Calculated properties

[DFT-PBE] Ga2Al3As5 [R3m, No. 160], -4.5% biaxial strain in the (10-10) plane, other dimensions held: effective mass of electrons = 0.33 m₀
[DFT (LDA)] CaMgPt3O8 [R3m, No. 160]: ΔEf = -1.64 eV/atom
[DFT-PBEsol] ε-FeSi [P213], +0.8% uniaxial strain along [111] (remark: without LO-TO splitting): highest Γ-point phonon frequency = 480 1/cm; vs measured: unstrained FeSi (cubic B20, P213): highest zone-centre phonon = 454 cm⁻¹ (single crystal, 4 K, far-infrared reflectivity)
[DFT-PBE] MgZnAsCl, 2D slab, +1% biaxial strain in its plane (remark: doubtful): valence band maximum below the vacuum level = 4.78 eV